{"compound": "MoWS₂Se₂", "space_group": "P-6m2, No. 187", "method": "optB88-vdW", "electron effective mass [m0]": 0.66}
{"compound": "HfSiO₄", "space_group": "F-43m, No. 216", "method": "PBEsol", "remark": "doubtful", "calculated smallest direct gap [eV]": 4.918}
{"compound": "PbGe₄S₅", "space_group": "I4/mmm, No. 139", "system": "lattice parameters set to PbSn₄S₅ values", "method": "PBE", "calculated smallest direct gap [eV]": 0.666}
{"compound": "Pt2SSeTe2", "space_group": "Pm", "system": "+1% biaxial strain in the (001) plane", "method": "rev-vdW-DF2", "lattice parameter along the a axis [angstrom]": 5.029, "unit-cell edge length b [angstrom]": 3.941, "unit cell dimension c [angstrom]": 6.707, "mass per unit volume [g/cm3]": 9.449, "⟨d_NN⟩ [angstrom]": 2.572, "shortest S nearest-neighbour distance [angstrom]": 2.481}
{"compound": "B2 KI", "method": "PBEsol", "remark": "without LO-TO splitting", "top zone-centre optical mode [cm^-1]": 75, "experiment": "KI (Fm-3m): highest zone-centre phonon 101 cm⁻¹ (film, far-infrared transmission)"}
{"compound": "ZrSi2O6", "space_group": "C222", "system": "+1.5% biaxial strain in the (001) plane", "method": "rigid-ion Morse (force field)", "V/N [A^3/atom]": 18}
{"compound": "titanium tin rhenium selenide Ti₂Sn₂ReSe₁₀", "system": "nanosheet", "method": "r²SCAN", "electron work function [eV]": 5.8}
{"compound": "ZnO", "space_group": "F-43m", "system": "+3% biaxial strain in the (111) plane", "method": "LDA", "remark": "without LO-TO splitting", "top zone-centre optical mode [cm^-1]": 379, "experiment": "unstrained ZnO (P63mc): highest zone-centre phonon 551.7 cm⁻¹ (single crystal, 10 K, inelastic neutron scattering)"}
{"compound": "chromium niobium selenide CrNbSe₄", "space_group": "P-6m2, No. 187", "method": "rev-vdW-DF2", "remark": "doubtful", "near-Fermi-level density of states (DOS, window half-width ≈ 0.2 eV) [states/eV per atom]": 0.534}
{"compound": "Sc6C5N", "space_group": "C2/m", "method": "PET-OMat-S (machine-learned potential)", "wavenumber of the lowest-lying optical phonon at the Brillouin zone centre (negative if imaginary) [cm^-1]": 187.8}
{"compound": "Ge₂N₂O", "space_group": "Cmc2₁, No. 36", "system": "(001)-plane biaxial strain: +0.8%", "method": "HSE06@PBE", "calculated smallest direct gap [eV]": 4.295}
{"compound": "intermetallic CoTiAl₂", "space_group": "P4/mmm, No. 123", "method": "PET-OMat-S (machine-learned potential)", "V/N [A^3/atom]": 14}
{"compound": "tungsten titanium vanadium oxide WTiV₂O₈", "space_group": "P2/m, No. 10", "method": "revPBE", "net magnetic moment μ [μB per atom]": 0.3}
{"compound": "intermetallic Pt₃Ni₄", "space_group": "C2/m, No. 12", "system": "FM", "method": "PBE", "ΔE_f [eV atom⁻¹]": 0.0}
{"compound": "ZnCdSeTe", "space_group": "R3m, No. 160", "method": "PBEsol", "V/N [A^3/atom]": 28}
{"compound": "WMoS4", "space_group": "P-6m2", "system": "at 1.5 GPa", "method": "LDA", "V/N [A^3/atom]": 17}
{"compound": "NbWO4", "space_group": "P-6m2", "method": "LDA", "remark": "doubtful: it includes the strain energy of another functional's geometry", "ΔE_f [eV atom⁻¹]": -2.5}
{"compound": "intermetallic Li₂PdIn", "space_group": "F-43m, No. 216", "system": "+2% uniaxial strain parallel to [111]", "method": "PET-OMat-S (machine-learned potential)", "E_strain [meV atom⁻¹]": 1.692, "applied uniaxial stress (σ > 0 for tension) [GPa]": 1.589}
{"compound": "HfTi2MoSi8", "space_group": "Pm", "method": "SCAN", "remark": "doubtful: it includes the strain energy of another functional's geometry", "ΔE_f [eV atom⁻¹]": -0.4}
{"compound": "3C-SiC", "method": "MEAM (force field)", "total energy with respect to the Cm structure [meV atom⁻¹]": -164.5}
{"compound": "Ni4GeSi3", "space_group": "R3", "system": "-3.6% biaxial strain in the (0001) plane", "method": "PBE", "V/N [A^3/atom]": 12}
{"compound": "SnVS₂Se₂", "space_group": "P3m1, No. 156", "method": "LDA", "highest spin magnetic moment among all atomic sites [μB]": 1.121}
{"compound": "BaCaHf2O6", "space_group": "P4/mmm", "method": "mBJ", "calculated smallest direct gap [eV]": 5.431}
{"compound": "hafnium titanium tungsten oxide Hf₂TiWO₈", "space_group": "Pmmm, No. 47", "method": "PBEsol", "V/N [A^3/atom]": 12}
{"compound": "bismuth sulfide Bi₂S₃", "system": "nanosheet, biaxial strain ε_∥ = +1%", "method": "WC", "E_vac − E_VBM [eV]": 6.7}
{"compound": "intermetallic TaCo₄Al", "space_group": "P-3m1, No. 164", "system": "FM", "method": "PBE", "near-Fermi-level density of states (DOS, window half-width ≈ 0.4 eV) [states/eV per atom]": 1.249, "spin polarization near the Fermi level [%]": -17.27, "highest spin magnetic moment among all atomic sites [μB]": 1.001}
{"compound": "SnMoS2Se2", "space_group": "P-6m2", "system": "+3% biaxial strain in the (0001) plane", "method": "rev-vdW-DF2", "lattice parameter along the a axis [angstrom]": 3.564, "unit cell dimension c [angstrom]": 12.16, "mass per unit volume [g/cm3]": 5.419, "⟨d_NN⟩ [angstrom]": 2.614, "shortest Sn nearest-neighbour distance [angstrom]": 2.624, "largest Sn–ligand distance in the first coordination shell [angstrom]": 2.624}
{"compound": "potassium niobium sulfide KNbS₃", "space_group": "R3m, No. 160", "method": "rSCAN", "m_h* (harmonic average over directions) [m0]": 0.655}
{"compound": "PtSeS", "space_group": "P3m1", "system": "+1.5% biaxial strain in the (0001) plane", "method": "rev-vdW-DF2", "V/N [A^3/atom]": 19}
{"compound": "V3Ti2Ge3", "space_group": "P63/mcm", "method": "PBEsol", "V/N [A^3/atom]": 15}
{"compound": "barium sulfide Ba₂S₃", "space_group": "I4₁md, No. 109", "method": "PBEsol", "wavenumber of the lowest-lying optical phonon at the Brillouin zone centre (negative if imaginary) [cm^-1]": 31.74, "average high-frequency dielectric constant": 5.643, "directionally averaged long-wavelength refractive index": 2.376}
{"compound": "In4AlN5", "space_group": "C2/m", "method": "mBJ", "calculated band gap [eV]": 1.5}